Crystal  Symmetry  observed  Method  Remark  Result
La8Sb3I8  #164  -  r2SCAN  -  highest magnetic moment on any atom 0.34 μ_B; spontaneous magnetization 0.03 T; magnitude of the spin polarisation of the Fermi-level density of states 12 %; ferromagnetic stabilization energy relative to the lowest competing magnetic order 0.0 meV per magnetic atom
MoYbO4Cl  #12  -  r2SCAN  -  highest magnetic moment on any atom 0.91 μ_B; spontaneous magnetization 0.10 T; ferromagnetic stabilization energy relative to the lowest competing magnetic order 0.0 meV per magnetic atom
MoMnSr2O6  #14  ordered moment 4.17 μB (for Mn, 1.8 K, neutron powder diffraction)  r2SCAN  -  highest magnetic moment on any atom 4.01 μ_B; spontaneous magnetization 0.00 T; ferromagnetic stabilization energy relative to the lowest competing magnetic order -36 meV per magnetic atom
ReCrCa2O6  #14  -  r2SCAN  -  highest magnetic moment on any atom 2.24 μ_B; spontaneous magnetization 0.10 T; magnitude of the spin polarisation of the Fermi-level density of states 100 %; ferromagnetic stabilization energy relative to the lowest competing magnetic order -107 meV per magnetic atom
four-layer hexagonal barium ruthenate  -  BaRuO3 (3C cubic perovskite, Pm-3m): saturation moment per atom 0.16 μB  PBE  -  highest magnetic moment on any atom 0.63 μ_B; spontaneous magnetization 0.00 T; magnitude of the spin polarisation of the Fermi-level density of states 0.0 %; ferromagnetic stabilization energy relative to the lowest competing magnetic order -11.4 meV per magnetic atom
TcCs2Br5  #123  -  r²SCAN+rVV10  -  highest magnetic moment on any atom 2.79 μ_B; spontaneous magnetization 0.00 T; ferromagnetic stabilization energy relative to the lowest competing magnetic order -97 meV per magnetic atom
RhNi3Li2O8  #12  -  r²SCAN+U  -  highest magnetic moment on any atom 1.09 μ_B; spontaneous magnetization 0.09 T; magnitude of the spin polarisation of the Fermi-level density of states 100 %
CrSr3O5  #186  -  r²SCAN+U  the magnetic order is undecided  highest magnetic moment on any atom 1.53 μ_B; spontaneous magnetization 0.16 T; ferromagnetic stabilization energy relative to the lowest competing magnetic order 0.0 meV per magnetic atom
ReCaO3  #167  -  BEEF-vdW  -  highest magnetic moment on any atom 1.17 μ_B; spontaneous magnetization 0.00 T; ferromagnetic stabilization energy relative to the lowest competing magnetic order -306 meV per magnetic atom
NbMnNi2O6  #1  -  r2SCAN  -  highest magnetic moment on any atom 3.15 μ_B; spontaneous magnetization 0.00 T; ferromagnetic stabilization energy relative to the lowest competing magnetic order -74 meV per magnetic atom
CoNi  Pnma  CoNi (alloy, Fm-3m): saturation moment per atom 1.235 μB (magnetic induction); CoNi (Fm-3m): ordered moment 1.8 μB (for Co, neutron diffraction)  PBE  -  highest magnetic moment on any atom 1.78 μ_B; spontaneous magnetization 1.27 T; magnitude of the spin polarisation of the Fermi-level density of states 72 %; ferromagnetic stabilization energy relative to the lowest competing magnetic order 119 meV per magnetic atom
Mn3Co2F10  #12  -  r²SCAN+U  -  highest magnetic moment on any atom 4.28 μ_B; spontaneous magnetization 0.06 T; ferromagnetic stabilization energy relative to the lowest competing magnetic order -22 meV per magnetic atom